Calculated properties

HSE06 hybrid DFT predicts that Ti5Al in Cmmm (remark: without LO-TO splitting) has a highest Γ-point phonon frequency of 296 cm-1. DFT (PBEsol) predicts that Tl3NbO4 in Imm2 (at 2 GPa) has a theoretical lowest direct bandgap of 2.533 eV. AM05 gives In2Al5Sb7 in I-4m2 a theoretical E_g of 0.81 eV. MS0 gives Nb2MoZn in P4/mmm (remark: doubtful) an avg. Fermi velocity v_F of 4.065 10⁵ m/s. vdW-DF gives La4RuCu in Cmmm a near-Fermi-level density of states (DOS, window half-width ≈ 0.2 eV) of 1.344 states/eV per atom. r2SCAN meta-GGA predicts that InGa4P5 in R3m (+2% axial strain in the [0001] direction) has a strain averaged over the two transverse directions of -0.362 %. r²SCAN+D3(BJ)-ATM predicts that In5Ga2P5As2 in R3m has an electron effective mass m* of 0.07 m0. DFT (PBEsol) gives Sc2RuNi in P4/mmm a K_0 of 136 GPa. r2SCAN meta-GGA gives MoGaN2 in P3m1 a ΔH_f of -0.25 eV atom⁻¹. PET-OMat-S (machine-learned potential) gives CoNiCuAl2 in P3m1 a ΔH_f of -0.27 eV atom⁻¹. r2SCAN meta-GGA predicts that Bi2VSbO8 in I-4 (at 10 GPa) has a theoretical E_g of 2.40 eV. DFT (PBEsol) predicts that Sn2PbSiO8 in C2/m has a Hill-averaged shear modulus G_H of 91.50 GPa, a VRH Young's modulus of 235.8 GPa, an isotropic Poisson ratio (VRH) of 0.289, a v_L (polycrystal) of 6.490 km/s, a shear sound speed (polycrystalline) of 3.538 km/s and a θ_D from the mean sound velocity of 522.4 K. AM05 predicts that VNiIrPt in Pmmm has a ΔH_f of -0.38 eV atom⁻¹. DFT (PBEsol) gives WMoN in Imma a volume per atom of 11.9 Å^3/atom. SevenNet-0 (machine-learned potential) predicts that LaNiSb2 in P4/nmm (+0.5% equibiaxial strain in (110)) has a volume per atom of 24.7 Å^3/atom. PET-MAD-S 1.6 (machine-learned potential) predicts that Mg2Cd2TeS3 in Pm has a shear sound speed (polycrystalline) of 1.786 km/s and a θ_D from the mean sound velocity of 197.2 K. HSE06 hybrid DFT gives Ag2CuIn in I4/mmm a near-Fermi-level density of states (DOS, window half-width ≈ 0.2 eV) of 0.268 states/eV per atom. HSE06 hybrid DFT gives CuGaO2 in Pna21 a theoretical E_g of 1.32 eV. As measured, it has a band gap of 1.47 eV (powder, diffuse reflectance absorption edge). r2SCAN meta-GGA predicts that MoPt2-type VPt2 (-2.25% equibiaxial strain in (010)) has a volume per atom of 14.1 Å^3/atom. Measurements on unstrained VPt2 (Immm) find a volume of 14.39 Å³/atom (diffraction). DFT (PBEsol) predicts that BaAgZn2 in R3m has a lowest optical-branch frequency at the BZ center (negative for an imaginary mode) of 51.52 cm-1, an e-ph resistivity at 300 K (I ∥ ab) of 27.32 μΩ-cm, a ρ_ph(300 K) along c of 98.18 μΩ-cm, a λ_ep of 0.802 and an electron mean free path at 300 K of 4.221 nm. DFT (PBEsol) predicts that BeZnS2 in I-42d has a C13 of 66.07 GPa, a C33 of 124.9 GPa, a C44 of 62.71 GPa, an isotropic Poisson ratio (VRH) of 0.269, a v_L (polycrystal) of 6.593 km/s and a shear sound speed (polycrystalline) of 3.709 km/s. rVV10 gives TaPtS3Se in P3m1 a lowest optical-branch frequency at the BZ center (negative for an imaginary mode) of 12.64 cm-1. EAM (force field) gives Ta3Mo5 in Fmmm (remark: without LO-TO splitting) a highest Γ-point phonon frequency of 265 cm-1. HSE06 hybrid DFT predicts that Ga4Pb in I4/m has a ΔH_f of 0.08 eV atom⁻¹.